First-principles data

We ran DFT-PBEsol on hexagonal YAuSi (P6₃mc) and found that its density of states within about 0.2 eV of the Fermi level is 0.441 states/eV per atom.
When a cubic MgPtAs(110) slab (F-43m) (film 8.6 angstroms in thickness) is calculated with DFT (r2SCAN), the density of states within about 0.2 eV of the Fermi level is 0.356 states/eV per atom.
When tetragonal Ni₂AgSi (P4/mmm) is calculated with DFT (r2SCAN), the density of states within about 0.2 eV of the Fermi level is 0.361 states/eV per atom and the mean Fermi velocity is 5.810 10⁵ m/s.
When the (10-10) surface of WRh3 (P63/mmc) (4.7 Å film) is calculated with DFT-PBEsol, the density of states within about 0.2 eV of the Fermi level is 1.495 states/eV per atom.
We ran DFT-PBEsol on the (110) surface of FeCoNi3 (Cmcm) (13.8 Å film) and found that its density of states within about 0.2 eV of the Fermi level is 1.034 states/eV per atom, its spin polarisation near the Fermi level is -69.29 % and its largest spin moment on one atom is 2.878 μB.
We ran HISS on a tetragonal Ti₂Te(101) slab (I4/mmm) (film 13.0 angstroms in thickness) and found that its density of states within about 0.2 eV of the Fermi level is 0.488 states/eV per atom.
We ran r2SCAN+SOC on a hexagonal Ru₅Pt(11-20) slab (P-6m2) (film 8.1 angstroms in thickness) and found that its density of states within about 0.2 eV of the Fermi level is 1.321 states/eV per atom.
When the (100) surface of Y3GeTe2 (Immm) (6.3 Å film) is calculated with HISS, the density of states within about 0.2 eV of the Fermi level is 0.458 states/eV per atom.
When the (110) surface of AuAgIn (I4mm) (11.2 Å film) is calculated with DFT-PBEsol, the density of states within about 0.2 eV of the Fermi level is 0.251 states/eV per atom.
We ran DFT-PBEsol on a tetragonal SrLa₂Sn₂(100) slab (P4/mbm) (film 4.5 angstroms in thickness) and found that its density of states within about 0.2 eV of the Fermi level is 1.322 states/eV per atom.
We ran DFT (r2SCAN) on a cubic CaYPt₂(110) slab (Fm-3m) (film 9.7 angstroms in thickness) (remark: doubtful) and found that its density of states within about 0.2 eV of the Fermi level is 0.444 states/eV per atom.
We ran DFT (r2SCAN) on a tetragonal La₂RhAl₄Ge₂(100) slab (I4/mmm) (film 4.3 angstroms in thickness) and found that its density of states within about 0.2 eV of the Fermi level is 0.423 states/eV per atom.
We ran hybrid DFT (HSE06) on a hexagonal ZrAuCu(11-20) slab (P-6m2) (film 11.2 angstroms in thickness) and found that its density of states within about 0.2 eV of the Fermi level is 0.653 states/eV per atom.
When a hexagonal ZrIrP(10-10) slab (P-62m) (film 11.0 angstroms in thickness) is calculated with DFT-PBEsol, the density of states within about 0.2 eV of the Fermi level is 0.587 states/eV per atom.
When the (10-10) surface of NbW2 (P-3m1) (7.8 Å film) is calculated with rev-vdW-DF2, the density of states within about 0.2 eV of the Fermi level is 0.887 states/eV per atom.
We ran vdW-DF-cx on the (001) surface of BaIrO5 (P-1) (13.2 Å film) and found that its density of states within about 0.2 eV of the Fermi level is 0.671 states/eV per atom.
When monoclinic CaMn₂Bi₂ (P2₁/m) is calculated with hybrid DFT (HSE06) (remark: not the ground state), the density of states within about 0.2 eV of the Fermi level is 0.277 states/eV per atom, the spin polarisation near the Fermi level is 47.40 % and the largest spin moment on one atom is 4.244 μB. When CaMn2Bi2 (trigonal CaAl2Si2-type, P-3m1) is measured, the ordered moment is 3.85 μB (for Mn, neutron diffraction).
We ran DFT (LDA) on an orthorhombic Ca₂NiCuSn₄(010) slab (Amm2) (film 10.9 angstroms in thickness) and found that its density of states within about 0.2 eV of the Fermi level is 0.483 states/eV per atom.
When an orthorhombic Pd₅CuGa₆(010) slab (Cmmm) (film 19.5 angstroms in thickness) is calculated with DFT (r2SCAN), the density of states within about 0.2 eV of the Fermi level is 0.309 states/eV per atom.
When tetragonal NiCu₄ (I4/m) is calculated with r2SCAN+rVV10, the density of states within about 0.2 eV of the Fermi level is 0.404 states/eV per atom.
When a monoclinic Sr₄Cu₂Al₃(110) slab (C2/m) (film 7.8 angstroms in thickness) is calculated with DFT (r2SCAN), the density of states within about 0.2 eV of the Fermi level is 0.766 states/eV per atom.
When a (100) film of Ni3Ge (about 9 Å thick, with Cu for the outermost Ni) is calculated with hybrid DFT (HSE06) (remark: doubtful), the density of states within about 0.2 eV of the Fermi level is 0.399 states/eV per atom.
We ran DFT-PBEsol on an orthorhombic TiRu₆Al₅(010) slab (Cmmm) (film 6.3 angstroms in thickness) and found that its density of states within about 0.2 eV of the Fermi level is 0.947 states/eV per atom.
When a (100) surface slab of FeIrB (≈8-Å-thick layer with the outermost Fe substituted by Mn, indices in the ordered crystal's lattice basis) is calculated with hybrid DFT (HSE06), the density of states within about 0.2 eV of the Fermi level is 0.286 states/eV per atom, the spin polarisation near the Fermi level is 1.72 % and the largest spin moment on one atom is 4.145 μB.
When hexagonal La₃Ir₂PtSn₃ (P-62m) is calculated with r2SCAN+SOC, the density of states within about 0.2 eV of the Fermi level is 0.454 states/eV per atom.
When a (110) surface slab of CaY₂Ru (≈10-Å-thick layer with the outermost Ca substituted by Sr, indices in the ordered crystal's lattice basis) is calculated with DFT (r2SCAN), the density of states within about 0.2 eV of the Fermi level is 0.928 states/eV per atom.
We ran DFT-PBEsol on a monoclinic UCuO₄(001) slab (P2₁/c) (film 11.4 angstroms in thickness) and found that its density of states within about 0.2 eV of the Fermi level is 0.587 states/eV per atom.
We ran vdW-DF2 on a (11-20) surface slab of Mg₂Pd₃Sb (≈9-Å-thick layer with the outermost Mg substituted by Ca, indices in the ordered crystal's lattice basis) and found that its density of states within about 0.2 eV of the Fermi level is 0.429 states/eV per atom.
When a (111) surface slab of vanadium (V) (≈8 Å thick, V → Ta substitution at the outermost V sites) is calculated with hybrid DFT (HSE06), the density of states within about 0.2 eV of the Fermi level is 1.137 states/eV per atom.
When hexagonal ZrAuGa (P6₃mc) is calculated with HSE03, the density of states within about 0.2 eV of the Fermi level is 0.256 states/eV per atom.
When a tetragonal Y₂InSn₂(100) slab (P4/mbm) (film 15.4 angstroms in thickness) is calculated with OFR2 (remark: doubtful), the density of states within about 0.2 eV of the Fermi level is 0.478 states/eV per atom.
We ran DFT (r2SCAN) on Co2ZnAl3 (P4/mmm) and found that its density of states within about 0.2 eV of the Fermi level is 0.216 states/eV per atom, its spin polarisation near the Fermi level is 46.57 % and its largest spin moment on one atom is 0.754 μB.